According to DFT (PBEsol), YTaGe (P4/nmm, No. 129) has a DOS within ~0.2 eV of E_F of 0.989 states/eV per atom, a direction-averaged Drude plasma frequency of 3.161 eV, an intraband plasma energy for polarisation parallel to the basal plane of 3.312 eV, a free-carrier plasma energy in the c direction of 2.835 eV, a product of resistivity and electron mean free path, averaged over directions of 13.15 10⁻¹⁶ Ω m² and a product of resistivity and electron mean free path in the ab plane of 11.88 10⁻¹⁶ Ω m².
At the HSE06+BSE level, GeC2N4 (Pn-3m, No. 224) shows a binding energy E_b of the lowest-energy direct exciton of 2.167 eV, a lowest bright exciton energy of 3.997 eV and a n at 589 nm including e–h interaction of 1.682.
According to DFT (PBEsol), InB3N4 (P-43m, No. 215) (remark: doubtful) has a hole effective mass (harmonic mean over directions) of 1.043 mₑ.
At the MACE-MPA-0 (machine-learned potential) level, Ti2PdAu3 (P4mm, No. 99) (with the lattice vectors of Zr2PdAu3) shows a lowest q = 0 optical phonon frequency ν_opt (minus sign if imaginary) of 51.11 cm^-1.
According to hybrid DFT (HSE06), Zr2RuPd (Fm-3m) has a formation energy from the elements of -0.72 eV/atom.
According to AM05, La4NiIn3 (Pmm2, No. 25) has a DOS within ~0.2 eV of E_F of 1.050 states/eV per atom.
At the DFT (r2SCAN) level, Sc2InAlN4 (P3m1, No. 156) (12 GPa) shows a calculated band gap of 1.56 eV.
At the hybrid DFT (HSE06) level, Be3Zn3S5Se (P3m1, No. 156) ((0001) plane strained biaxially by -2%) shows a calculated lowest direct bandgap of 3.155 eV.
In the lab, CsI (Pm-3m) at ambient pressure shows a band gap of 6.4 eV. At the hybrid DFT (HSE06) level, CsCl-type CsI (Pm-3m) (at 2 GPa) shows a calculated lowest direct bandgap of 5.075 eV.
In experiments on unstrained HfB2 (P6/mmm), the volume is 9.90 Å³/atom (diffraction). At the PET-MAD-S 1.6 (machine-learned potential) level, AlB2-type HfB2 (P6/mmm) (+1.5% biaxial strain in the (10-10) plane) shows an atomic volume of 10.0 Å3/atom.
According to DFT (LDA), Nb3Zn (Pm-3m, No. 221) (remark: doubtful) has a mean Fermi velocity ⟨v_F⟩ of 3.751 10⁵ m/s.
According to DFT (r2SCAN), Sr8RuIr3 (Pm-3m, No. 221) (+2% axial strain along [111] at fixed cross-section) (remark: doubtful: the average over energy may be far from the value at the Fermi level itself, and can even change the other way) has a DOS within ~0.4 eV of E_F of 0.745 states/eV per atom.
At the hybrid DFT (HSE06) level, Ta4MoPd (P4/mmm, No. 123) shows a DOS within ~0.2 eV of E_F of 0.732 states/eV per atom.
According to DFT (r2SCAN), BaMg2Sb2 (I4/mmm, No. 139) (remark: without LO-TO splitting) has a maximum zone-center phonon frequency (no LO-TO splitting) of 269 cm^-1.
At the r2SCAN+D3(BJ)-ATM+SOC level, Cu2GeSTe2 (Imm2, No. 44) shows a DOS within ~0.2 eV of E_F of 0.230 states/eV per atom.
At the DFT (PBEsol) level, pseudobrookite-type aluminium titanate ((100) plane strained biaxially by -0.75%) shows a total (electronic + ionic) dielectric constant of 13.5.